First-principles data

We ran AM05 on monoclinic V<sub>3</sub>Al<sub>3</sub>Bi<sub>2</sub>Sb (C2) and found that its average DOS within approximately ±0.4 eV of the Fermi level is 0.663 states/eV per atom, its degree of spin polarisation around E<sub>F</sub> is 9.16 % and its maximum local spin moment is 0.465 Bohr magnetons. We ran DFT (PBEsol) on the (10-10) surface of hcp Y (P63/mmc) (12.5 Å film) and found that its work function φ is 3.4 eV. In the lab, Y (P63/mmc) shows a work function of 3.1 eV (photoelectric measurement). When monoclinic Al<sub>2</sub>HfMoO<sub>8</sub> (Cm) is calculated with DFT (PBEsol), the effective mass of electrons is 1.98 m₀. When orthorhombic HfTiSi<sub>2</sub> (Pmc2<sub>1</sub>) is calculated with DFT (PBE), the average DOS within approximately ±0.4 eV of the Fermi level is 0.352 states/eV per atom. When a nanosheet of rhombohedral BiSbTe<sub>3</sub> (R3m) (2 layers) is calculated with optB86b-vdW (remark: doubtful), the IP is 5.1 eV. We ran DFT-LDA on a nanosheet of monoclinic SnPtS<sub>2</sub>Se<sub>2</sub> (P2/m) (2 layers) and found that its energy of cleavage is 0.3 J/m2. When hexagonal RuIr(11-20) (P-6m2) (8.1 Å film) is calculated with DFT (PBEsol), the surface energy γ is 3.8 J/m2. When a neutral aluminum monovacancy (next to 2 Ni, 2 Rh and 4 Ru) in monoclinic Ru<sub>3</sub>Rh<sub>2</sub>NiAl<sub>6</sub> (C2/m) (24-atom cell, from the pure elements) is calculated with DFT (PBE), the ΔE<sub>f</sub> is 3.8 eV. We ran DFT (PBEsol) on monoclinic W<sub>2</sub>MoSiGe<sub>5</sub> (C2) and found that its minimum interatomic distance is 2.596 Å. We ran PET-OMAD-S (machine-learned potential) on orthorhombic Cs<sub>2</sub>Se<sub>3</sub>(100) (Cmc2<sub>1</sub>) (4.1 Å film) and found that its surface energy γ is 0.2 J/m2. When a neutral silicon monovacancy in hexagonal Ta<sub>5</sub>Si<sub>3</sub> (32-atom cell, Ta-rich) is calculated with r2SCAN meta-GGA, the ΔE<sub>f</sub> is 2.1 eV. When tetragonal RuPd<sub>2</sub>NiGe<sub>2</sub>(001) (P-4m2) (12.8 Å film) is calculated with r2SCAN meta-GGA (remark: doubtful: it includes the strain energy of another functional's geometry), the surface energy γ is 1.3 J/m2. We ran PBE+D3(BJ) on a neutral interstitial fluorine atom in 1T-PtSe<sub>2</sub> (P-3m1) (27-atom cell) and found that its average DOS within approximately ±0.4 eV of the Fermi level is 0.234 states/eV per atom. When substitutional phosphorus on the oxygen site (site 3 of 4) in monoclinic BaSrTi<sub>2</sub>O<sub>6</sub> (Cm) (8.33% P) is calculated with DFT (PBEsol), the maximum local spin moment is 0.315 Bohr magnetons. When rhombohedral MoSeTe (R3m) is calculated with PET-OMAD-S+D3(BJ) (machine-learned potential), the polycrystalline shear modulus in the Voigt-Reuss-Hill approximation is 51.88 GPa, the Young's modulus (Voigt–Reuss–Hill average) is 130.2 GPa, the C<sub>11</sub> is 213.0 GPa, the C<sub>12</sub> is 25.39 GPa, the C<sub>13</sub> is 38.90 GPa and the C<sub>33</sub> is 168.3 GPa. When monoclinic AlIn<sub>5</sub>P<sub>2</sub>As<sub>3</sub>Sb (Cm) is calculated with rev-vdW-DF2, the calculated electronic band gap is 0.0 eV. We ran DFT (PBE) on the (11-20) surface of FePtNi2 (P-6m2) (5.3 Å film) and found that its average nearest-neighbour interatomic distance is 2.466 Å, its film thickness (nucleus to nucleus) is 4.110 Å and its minimum interatomic distance is 2.407 Å. When hexagonal MnSb(11-20) (P6<sub>3</sub>/mmc) (8.0 Å film) is calculated with DFT (PBEsol), the magnetic moment is 1.6 μB/atom. We ran DFT-LDA on orthorhombic AgInCuSn(100) (Pmn2<sub>1</sub>) (4.1 Å film) and found that its work function φ is 4.6 eV. When TaW2MoS8 (Pmm2) is calculated with r2SCAN+D3(BJ), the average DOS within approximately ±0.4 eV of the Fermi level is 0.199 states/eV per atom. We ran r2SCAN+rVV10 on 2H-WS2 (P63/mmc) (remark: doubtful: it includes the strain energy of another functional's geometry) and found that its E<sub>f</sub> is -1.0 eV/atom. Experimentally, it has a formation enthalpy of -62 kcal/mol (298 K). We ran DFT (PBEsol) on orthorhombic TiSi(100) (Cmmm) (5.4 Å film) and found that its surface energy γ is 1.8 J/m2. When substitutional arsenic on the phosphorus site (site 3 of 4) in triclinic TaNbP<sub>2</sub> (P1) (1 in 12) is calculated with r2SCAN meta-GGA, the lattice parameter a is 3.333 Å, the b lattice parameter is 6.198 Å, the c-axis lattice parameter is 6.691 Å, the mean distance between the dopant and its 6 nearest neighbours is 2.584 Å and the volumetric strain based on volume per atom is 0.849 %. When monoclinic Al<sub>3</sub>In<sub>2</sub>GaP<sub>3</sub>As<sub>3</sub> (Cm) is calculated with PBEsol+D3(BJ) (remark: doubtful: it includes the strain energy of another functional's geometry), the mixing enthalpy with respect to R3m AlGaPAs and R3m AlInPAs is -2.030 meV/atom. We ran DFT-LDA on a neutral tin monovacancy (site 3 of 4) in triclinic SiSn (P1) (32-atom cell, Si-rich) and found that its ΔE<sub>f</sub> is 1.3 eV. We ran PET-OMat-S (machine-learned potential) on monoclinic TaAsP (C2/m) and found that its polycrystalline shear modulus in the Voigt-Reuss-Hill approximation is 76.80 GPa, its Young's modulus (Voigt–Reuss–Hill average) is 192.3 GPa, its ν (Hill average) is 0.252, its polycrystalline longitudinal sound velocity is 5.040 km s⁻¹, its shear sound speed (polycrystalline) is 2.901 km s⁻¹ and its Debye temperature (elastic) is 370.1 K. We ran r2SCAN meta-GGA on the (100) surface of In6Al (C2/m) (5.8 Å film) and found that its average DOS within approximately ±0.2 eV of the Fermi level is 0.461 states/eV per atom. When trigonal Si<sub>2</sub>CGe(11-20) (P3m1) (3.5 Å film) is calculated with DFT (PBE), the average nearest-neighbour interatomic distance is 1.933 Å, the film thickness (nucleus to nucleus) is 2.874 Å and the minimum interatomic distance is 1.778 Å. When trigonal InAlNSb(11-20) (P3m1) (5.9 Å film) is calculated with r2SCAN+SOC, the EA is 4.8 eV. We ran DFT (PBE) on monoclinic AlIn<sub>3</sub>PAs<sub>2</sub>Sb (Pm) and found that its highest Γ-point phonon frequency of the simulation cell is 387.5 cm-1 and its mixing enthalpy with respect to Pmm2 In<sub>4</sub>PAs<sub>2</sub>Sb and Pmm2 Al<sub>4</sub>PAs<sub>2</sub>Sb is 7.126 meV/atom. We ran r2SCAN meta-GGA on the (100) surface of W2MoGe2Si4 (Fmm2) (4.6 Å film) and found that its average DOS within approximately ±0.2 eV of the Fermi level is 0.507 states/eV per atom. When trigonal Re<sub>2</sub>Cr (P-3m1) is calculated with PW91 (remark: doubtful), the ⟨v<sub>F</sub>⟩ is 4.296 10⁵ m/s.